Q: What does SevenNet-0 (machine-learned potential) give for BaPdCuGa (space group R3m)?
A: The shear modulus (Hill average) is 17.53 GPa, the Young's modulus (Hill average) is 47.16 GPa, the elastic constant C11 is 95.31 GPa, the elastic constant C12 is 52.89 GPa, the elastic constant C13 is 28.05 GPa and the elastic constant C33 is 65.61 GPa.

Task: estimate the HSE06+BSE result for Be2BO3H (space group R-3c) (-1.5% biaxial strain in the (0001) plane).
Answer: binding energy of the lowest direct exciton 1.421 eV, energy of the lowest bright exciton 6.417 eV and refractive index at 589 nm with excitons 1.667

Q: What does DFT (LDA) give for Nb4 Ta5 (space group #69) (remark: doubtful: it includes the strain energy of another functional's geometry)?
A: The formation energy is 0.0 eV/atom.

Q: What does DFT (r2SCAN) give for Mo2TiCrN4 (space group Imma) (on the lattice of Hf2TiCrN4)?
A: The density of states within about 0.4 eV of the Fermi level is 0.549 states/eV per atom, the spin polarisation near the Fermi level is 19.63 % and the largest spin moment on one atom is 2.945 μB.

Q: What does DFT (r2SCAN) give for C14 Laves phase NbCo<sub>2</sub>?
A: The lattice constant a is 4.787 Å, the lattice constant c is 7.892 Å, the density is 8.940 g/cm³ and the mean distance to the nearest neighbour is 2.515 Å.

Q: What does r2SCAN+SOC give for AlB2-type CrB<sub>2</sub>?
A: The density of states within about 0.2 eV of the Fermi level is 0.401 states/eV per atom, the largest spin moment on one atom is 2.160 μB and the largest orbital moment on one atom, in size is 0.009 μB.
As measured, it has an ordered moment of 0.5 μB (hexagonal C32 (AlB2-type), single crystal, for Cr, neutron scattering).

Task: estimate the MACE-MPA-0 (machine-learned potential) result for PtCuPTe2 (space group Cmc21).
Answer: formation energy -0.2 eV/atom

Task: estimate the SCC-DFTB+LJ (tight binding) result for C<sub>34</sub>H<sub>22</sub>S<sub>4</sub> (space group #12) (remark: doubtful: the cell may not be fully relaxed).
Answer: electron effective mass 6.85 m_e